Calculated properties

Compound & Space group & System & Method & Result & lab value \\
\hline
tetragonal SrTlCr$_2$F$_{11}$ & I4/m, tetragonal & - & PBE+U & a-axis length 9.037 angstrom; c 9.620 angstrom & - \\
trigonal AlB$_5$N$_4$P$_2$ & P3m1, trigonal & under 1 GPa pressure & rev-vdW-DF2 & a-axis length 2.831 angstrom; c 18.50 angstrom; calculated density 2.574 g/cm^3; average nearest-neighbor distance ⟨d$_{NN}$⟩ 1.685 angstrom; minimum first-shell distance around P 1.749 angstrom; maximum first-shell bond length around phosphorus 1.761 angstrom & - \\
tetragonal In$_2$AsN & P$\bar{4}$m2, tetragonal & (001) plane strained biaxially by -3% & r2SCAN & a-axis length 3.810 angstrom; c 5.753 angstrom; calculated density 6.334 g/cm^3; average nearest-neighbor distance ⟨d$_{NN}$⟩ 2.314 angstrom; minimum first-shell distance around In 2.231 angstrom; maximum first-shell bond length around indium 2.231 angstrom & - \\
RuCuAl4 & I422 & -0.5% uniaxial strain along [110] & PBE & a-axis length 5.990 angstrom; c 5.177 angstrom; calculated density 4.872 g/cm^3; average nearest-neighbor distance ⟨d$_{NN}$⟩ 2.566 angstrom; minimum first-shell distance around Cu 2.563 angstrom; maximum first-shell bond length around copper 2.589 angstrom & - \\
HfMoS5 & I4mm & at 1 GPa & PBE & a-axis length 6.464 angstrom; c 11.49 angstrom; calculated density 3.007 g/cm^3; average nearest-neighbor distance ⟨d$_{NN}$⟩ 2.281 angstrom; minimum first-shell distance around S 2.207 angstrom; maximum first-shell bond length around sulfur 2.424 angstrom & - \\
rhombohedral InAlPSb & R3m, rhombohedral & - & LDA & a-axis length 4.187 angstrom; c 20.92 angstrom; calculated density 4.620 g/cm^3; average nearest-neighbor distance ⟨d$_{NN}$⟩ 2.538 angstrom; minimum first-shell distance around Al 2.494 angstrom; maximum first-shell bond length around aluminum 2.637 angstrom & - \\
orthorhombic Ba$_2$SrTi$_3$O$_9$ & Amm2, orthorhombic & - & PBE & a-axis length 3.964 angstrom; unit-cell parameter b 17.12 angstrom; c 5.752 angstrom; calculated density 5.529 g/cm^3; average nearest-neighbor distance ⟨d$_{NN}$⟩ 2.062 angstrom & - \\
trigonal BiSbTe$_3$ & P3m1, trigonal & +4.5% axial strain in the [11$\bar{2}$0] direction & r²SCAN+D3(BJ) & a-axis length 4.351 angstrom; c 30.49 angstrom; calculated density 6.928 g/cm^3; average nearest-neighbor distance ⟨d$_{NN}$⟩ 3.060 angstrom; minimum first-shell distance around Sb 3.001 angstrom; maximum first-shell bond length around antimony 3.198 angstrom & - \\
orthorhombic CaPbTi$_2$O$_6$ & Pmm2, orthorhombic & -1.5% axial strain in the [010] direction & PBEsol & a-axis length 3.744 angstrom; unit-cell parameter b 7.458 angstrom; c 4.556 angstrom; calculated density 5.729 g/cm^3; average nearest-neighbor distance ⟨d$_{NN}$⟩ 1.956 angstrom; minimum first-shell distance around O 1.754 angstrom & - \\
monoclinic CuFeV$_2$O$_7$ & C2, monoclinic & (010) plane strained biaxially by +2.4% & PBEsol & a-axis length 6.509 angstrom; unit-cell parameter b 8.075 angstrom; c 5.140 angstrom; calculated density 4.229 g/cm^3; average nearest-neighbor distance ⟨d$_{NN}$⟩ 1.769 angstrom; minimum first-shell distance around Fe 1.949 angstrom & - \\
rhombohedral InGaNAs & R3m, rhombohedral & (0001) plane strained biaxially by +2.4% & PBE & a-axis length 3.802 angstrom; c 19.49 angstrom; calculated density 5.583 g/cm^3; average nearest-neighbor distance ⟨d$_{NN}$⟩ 2.277 angstrom; minimum first-shell distance around As 2.507 angstrom; maximum first-shell bond length around arsenic 2.570 angstrom & - \\
LiAuI4 & P21/c & +1.5% biaxial strain in the (001) plane & PBE+D3(BJ) & a-axis length 7.162 angstrom; unit-cell parameter b 4.327 angstrom; c 14.18 angstrom; calculated density 6.069 g/cm^3; average nearest-neighbor distance ⟨d$_{NN}$⟩ 2.723 angstrom; minimum first-shell distance around Au 2.667 angstrom & LiAuI4 (P21/c): a = 7.1, b = 4.339 Å (diffraction, on the paper's own axes) \\